Calculated properties

FePtNi6 [Pmm2], +1% (010) biaxial strain | GGA-PBEsol | total magnetic moment per atom: 0.9 μB/atom
ilmenite TiFeO3 [R-3], uniaxially strained by +2% along [0001], zero transverse strain | GGA-PBEsol | total magnetic moment per atom: 0.8 μB/atom
RhCu [P-6m2] | GGA-PBEsol | total magnetic moment per atom: 0.1 μB/atom
Co3Pd2 [I4/mmm], spins alternating (100) planes | LDA | total magnetic moment per atom: 0.0 μB/atom
alpha-elemental iron | LDA | total magnetic moment per atom: 2.0 μB/atom; vs measured: saturation moment per atom 2.22 μB (bulk)
HfWV2Si4 [Pm] | LAK | total magnetic moment per atom: 0.3 μB/atom
SmMn2Si2 [I4/mmm], -2% (001) biaxial strain | LDA | total magnetic moment per atom: 1.7 μB/atom
FePdNi [Imm2], under uniaxial strain of -3% in the [010] direction | LDA | total magnetic moment per atom: 1.2 μB/atom
Cr4OF11 [C2] | PBE+U | total magnetic moment per atom: 0.7 μB/atom
AlCo [R-3m] | GGA-PBE | total magnetic moment per atom: 0.4 μB/atom
L10 NiFe [P4/mmm], +1.5% uniaxial strain along [100], other dimensions held | TPSS | total magnetic moment per atom: 1.6 μB/atom; vs measured: unstrained NiFe (alloy, Fm-3m): saturation moment per atom 1.64 μB (magnetic induction)
MoCoZn2 [P4/mmm] | WC | total magnetic moment per atom: 0.4 μB/atom
SmGd [P63/mmc] | LDA | total magnetic moment per atom: 7.3 μB/atom
NaGdGa6 [P4/mmm] | PW91 | total magnetic moment per atom: 0.9 μB/atom
Ti2NbCo2Al3 [Pmm2], uniaxially strained by -3.6% along [100], zero transverse strain | GGA-PBE | total magnetic moment per atom: 0.1 μB/atom
CdCrTe2 [R3m] | r²SCAN | total magnetic moment per atom: 1.0 μB/atom
CdCuO2 [R3m], under uniaxial strain of +1% in the [0001] direction | SCAN | total magnetic moment per atom: 0.3 μB/atom
RuNbO4 [Cmmm], on the lattice of VNbO4 | GGA-PBEsol | total magnetic moment per atom: 0.1 μB/atom
CuNi3O2F6 [P21/c] | r²SCAN | total magnetic moment per atom: 0.8 μB/atom
RbKMnF4 [I4mm], +3% (100) biaxial strain | LDA | total magnetic moment per atom: 0.7 μB/atom
YAgVO4 [P4/nmm] | PBE+U | total magnetic moment per atom: 0.0 μB/atom
CsCl-type CoSi [Pm-3m], on the lattice of CoAl | GGA-PBE | total magnetic moment per atom: 0.3 μB/atom
VWNbO6 [Cm] | revPBE | total magnetic moment per atom: 0.2 μB/atom
Mn3FeCu3O8 [P-1] | PBE+U | total magnetic moment per atom: 0.0 μB/atom